SevenNet-0 (machine-learned potential) predicts that ordered Cd₀.₂Zn₀.₈O [R3m, No. 160] has a volume of 13.3 Å³/atom.

optB88-vdW gives CuAl₃ [Pm-3m, No. 221] a formation energy of -0.04 eV/atom.

r²SCAN+D3(BJ)-ATM gives CdCu₃SnSiO₈ [R3m, No. 160] a formation energy of -1.40 eV/atom.

DFT-PBE gives a sheet of InBiSb4Se6Te3 (+4.8% biaxial strain in its plane) (remark: doubtful) an electron affinity of 4.78 eV.

Measurements on Na3Sb (P63/mmc) find a volume of 29.48 Å³/atom (diffraction). DFT-PBEsol predicts that hexagonal Na3Sb [P63/mmc] has a volume of 29.0 Å³/atom.

DFT (LDA) gives NaNbSeS [P-6m2, No. 187] a volume of 18.1 Å³/atom.

PET-OMat-S+D3(BJ) (machine-learned potential) predicts that CdI2-type MgBr2 [P-3m1] (+1% biaxial strain in the (0001) plane) has a volume of 26.7 Å³/atom.

Measurements on unstrained ZnCO3 (R-3c) find a refractive index of 1.7. Measurements on unstrained ZnCO3 (smithsonite, R-3c) find a size of the birefringence of 0.23 (at 589 nm). DFT-PBEsol gives calcite-type ZnCO₃ (uniaxial strain ε = -2.4% along [0001]) a lowest optical phonon at the zone centre (negative if imaginary) of 146.0 cm⁻¹, a mean electronic relative permittivity of 3.506, a long-wavelength refractive index (mean over directions) of 1.873 and a birefringence (extraordinary less ordinary index) of -0.266.

DFT-r2SCAN predicts that Ge2Si5C5 [Cm] (at 4 GPa) (remark: doubtful: the cells may differ in a second way, such as a distortion that only some of them made, so their differences needn't come from the stated change) has a density of states within about 0.4 eV of the Fermi level of 0.237 states/eV per atom.

Experimentally, unstrained NiSn (P63/mmc) has a volume of 18.18 Å³/atom (diffraction). DFT (LDA) predicts that NiSn [Pnma] (-2.25% uniaxial strain along [001]) has a volume of 15.7 Å³/atom.

DFT-r2SCAN predicts that orthorhombic ZnSb [Pbca, No. 61] (uniaxial strain ε = +2% along [100]) has a computed smallest direct gap of 0.648 eV.

PET-OMAD-S (machine-learned potential) predicts that MoPt₂Si₃ [Pmc2₁, No. 26] (biaxially strained by +1% in the (001) plane) has an energy relative to the unstrained cell of 3.419 meV/atom and a mean in-plane stress, positive in tension of 3.679 GPa.

HSE06@PBE predicts that Rb₂FBr [P4/mbm, No. 127] (under 2 GPa pressure) has a computed smallest direct gap of 5.114 eV.

DFT-PBEsol predicts that Cd2SSe [P3m1] has a lowest optical phonon at the zone centre (negative if imaginary) of 36.95 cm⁻¹.

PET-OMAD-S (machine-learned potential) predicts that TaSiC₂ [P3m1, No. 156] has a shear modulus (Hill average) of 89.61 GPa, a Young's modulus (Hill average) of 234.5 GPa, an elastic constant C11 of 357.4 GPa, an elastic constant C12 of 111.9 GPa, an elastic constant C13 of 130.6 GPa and an elastic constant C33 of 373.8 GPa.

GFN1-xTB (tight binding) predicts that rutile TiO₂ (biaxially strained by -1% in the (001) plane) has an energy relative to the unstrained cell of 1.460 meV/atom and a mean in-plane stress, positive in tension of -2.560 GPa.

PBE+D3(BJ) gives La₃AlC [Pm-3m, No. 221] (+3% biaxial (001) strain at constant perpendicular cell length) a density of states within about 0.2 eV of the Fermi level of 0.730 states/eV per atom, an energy relative to the unstrained cell of 21.09 meV/atom and a mean in-plane stress, positive in tension of 3.851 GPa.

rSCAN predicts that Ag₄FCl₃ [P4/mmm, No. 123] has a hole mass (harmonic mean over directions) of 0.684 m_e.

PBE0@PBE predicts that an atomically thin sheet of InSe has an ionization potential of 6.17 eV.

DFT-PBEsol gives Li₂PbSrH₆ [P4/mmm, No. 123] a lowest optical phonon at the zone centre (negative if imaginary) of -191.9 cm⁻¹.

DFT-PBEsol gives InGaAlN3 [Cc] (-1.2% biaxial strain in the (100) plane) a longest distance from N to its first shell of neighbours of 2.159 Å and a strain normal to the (100) plane of 0.937 %.

revPBE predicts that ordered Mg₀.₅Zn₀.₅O [P3m1, No. 156] (biaxially strained by +3% in the (0001) plane) has a volume of 12.8 Å³/atom.

DFT-PBEsol gives WTa₂ [P-3m1, No. 164] (keeping the WMo₂ lattice) a mean distance to the nearest neighbour of 2.671 Å and a mean distance from the Ta site to its 12 nearest neighbours of 2.841 Å.

DFT-r2SCAN gives Pb₂HfSnO₆ [P4mm, No. 99] a computed band gap of 2.92 eV.